Simulation summary

## SrCeO3 (strontium cerate) (P3m1), biaxial ε∥ = -2%, (0001) plane
MACE-MPA-0 (machine-learned potential) results
ΔE vs. the undeformed cell: 7.714 meV/atom
mean biaxial stress (tension positive): -4.016 GPa

## ScPb2NbO6 (Amm2), +2% biaxial strain in the (001) plane
PBEsol results
volume: 14.1 Å^3/atom

## FeSc2LaO6 (R3)
PET-OMat-S (machine-learned potential) results
volume: 12.7 Å^3/atom

## Cd2SeTe (R3m), biaxial ε∥ = -1.5%, (0001) plane
vdW-DF2 results
ΔE vs. the undeformed cell: 2.914 meV/atom
mean biaxial stress (tension positive): -0.874 GPa

## In5Sb2As3 (C2)
PBEsol results
volume: 30.6 Å^3/atom

## delafossite silver aluminate (R-3m)
PBEsol+D3 results
modulus of rigidity (Hill average): 46.40 GPa
E_Hill: 127.7 GPa
second-order elastic constant C11: 314.0 GPa
second-order elastic constant C12: 79.88 GPa
second-order elastic constant C13: 67.34 GPa

## cubic europium titanate, biaxial ε∥ = +2.4%, (110) plane
PW91 results
highest spin moment of any atom: 6.620 Bohr magnetons

## IrPtSi2 (Pm)
PET-OMat-S (machine-learned potential) results
lowest zone-centre optic mode frequency (negative when imaginary): 55.07 cm^-1

## Ti2PbSrO6 (P4/mmm), uniaxial strain ε = -2% along [001]
PBE results
remark: doubtful
harmonic mean of the directional hole effective masses: 1.663 m_e

## VWO4 (Cmmm), in the ferromagnetic phase
vdW-DF2 results
D(E) averaged from about 0.4 eV below to about 0.4 eV above EF: 0.506 states/eV per atom
spin polarization ratio near the Fermi energy: 62.57 %
highest spin moment of any atom: 1.797 Bohr magnetons

## LiAgO (P4/mmm), under 2.5 GPa
revPBE+D3(BJ) results
volume: 11.2 Å^3/atom

## AgGeN (P6_3mc)
PW91 results
remark: doubtful
D(E) averaged from about 0.2 eV below to about 0.2 eV above EF: 0.046 states/eV per atom

## TiNbCu4 (F-43m)
LDA results
D(E) averaged from about 0.2 eV below to about 0.2 eV above EF: 1.645 states/eV per atom

## LiNaSe2 (P6_3/mmc)
LDA results
remark: without LO-TO splitting
highest Γ-point phonon frequency: 260 cm^-1

## SnSiO4 (Cmmm)
PBEsol results
lowest zone-centre optic mode frequency (negative when imaginary): 135.0 cm^-1
one-third of the trace of the high-frequency dielectric tensor: 4.078
polarization-averaged long-wavelength refractive index: 2.019

## franklinite (zinc ferrite), without spin polarization
PBEsol results
volume: 9.4 Å^3/atom
experiment: ZnFe2O4 (Fd-3m): volume 10.74 Å³/atom (diffraction)

## S3Cl2 (trisulfur dichloride) (P2_1/c)
HSE06@PBE results
calculated VBM–CBM gap: 2.72 eV

## InVO4 (P-421m), on the lattice of GaVO4
PBE results
calculated VBM–CBM gap: 0.76 eV

## CoSb6Se2 (P-62m)
AM05 results
calculated VBM–CBM gap: 0.00 eV

## Mo2S2SeTe (P3m1), biaxial ε∥ = +1%, (0001) plane
PBE+rVV10L results
conduction-band effective mass: 0.69 m_e

## CoCdO2 (R3m)
MACE-MPA-0 (machine-learned potential) results
remark: not the ground state
lowest zone-centre optic mode frequency (negative when imaginary): 60.49 cm^-1

## AgInSe2 (silver indium selenide) (P3m1)
PET-OMat-S (machine-learned potential) results
volume: 29.3 Å^3/atom
experiment: AgInSe2 (I-42d): volume 27.00 Å³/atom (diffraction)

## SnPbO2 (P4mm), uniaxial strain ε = +1.5% along [110]
rev-vdW-DF2 results
conduction-band effective mass: 0.29 m_e

## Ga3InTe4 (P3m1)
PBE+D3(BJ) results
remark: doubtful: the gap is so narrow that the bands may be inverted
harmonic mean of the directional hole effective masses: 0.097 m_e